HSE06 run on La2NbO5 in Pnma finished: average volume per atom = 16.1 A^3/atom
r2SCAN run on NbCuSi2 in P4/nmm finished: average volume per atom = 14.0 A^3/atom
HSE06 run on Fe11O12 in P-1 finished: average volume per atom = 10.2 A^3/atom
HSE06 run on TmAuMo2O8 in Pmmn finished: average volume per atom = 18.1 A^3/atom
r²SCAN+U run on NaBi2FeO6 in P21 finished: average volume per atom = 12.7 A^3/atom
r2SCAN run on CsCa(CO3)F in P-62m finished: average volume per atom = 16.2 A^3/atom; vs experimental value: volume 16.19 Å³/atom (293 K, diffraction)
r2SCAN run on SrCu3Si2 in Cmcm finished: average volume per atom = 16.2 A^3/atom
r²SCAN+rVV10 run on Mg2ZnTe3 in Cc finished: average volume per atom = 31.6 A^3/atom
r2SCAN run on Zr2RhAu5 in P4mm, no spin finished: average volume per atom = 18.1 A^3/atom
r²SCAN+U run on RbCrF4 in Pbcm finished: average volume per atom = 14.9 A^3/atom
r2SCAN run on LiBaB3S6 in Cc finished: average volume per atom = 22.5 A^3/atom; vs experimental value: volume 22.00 Å³/atom (diffraction)
r²SCAN+rVV10 run on Sc5SbTe4 in R-3m finished: average volume per atom = 25.4 A^3/atom
r2SCAN run on LaAl3Ge3 in P63/mmc finished: average volume per atom = 23.1 A^3/atom
r²SCAN+D4 run on Bi10Te3 in R-3m finished: average volume per atom = 35.7 A^3/atom
r2SCAN run on hexagonal CdTe finished: average volume per atom = 35.2 A^3/atom; vs experimental value: CdTe (F-43m): volume 34.01 Å³/atom (diffraction)
r2SCAN run on Pd7Ag2 in P-31m finished: average volume per atom = 15.4 A^3/atom
r2SCAN run on LiSc15C8 in P3m1 finished: average volume per atom = 18.1 A^3/atom
r2SCAN run on K2NaGaP2 in Ibam finished: average volume per atom = 25.4 A^3/atom; vs experimental value: volume 25.56 Å³/atom (diffraction)
r2SCAN run on Li2Cu3Ga in R-3m finished: average volume per atom = 13.8 A^3/atom
r2SCAN run on Ti35V in P-6m2 finished: average volume per atom = 17.2 A^3/atom
r2SCAN run on CaNH in I4mm finished: average volume per atom = 11.7 A^3/atom
r2SCAN run on ZrIr2In7 in I4/mmm finished: average volume per atom = 21.8 A^3/atom
r²SCAN+rVV10 run on wurtzite LiCl finished: average volume per atom = 20.1 A^3/atom; vs experimental value: LiCl (Fm-3m): volume 17.00 Å³/atom (diffraction)
r2SCAN run on Na6TlSr18Ru5O36 in P-3 finished: average volume per atom = 14.2 A^3/atom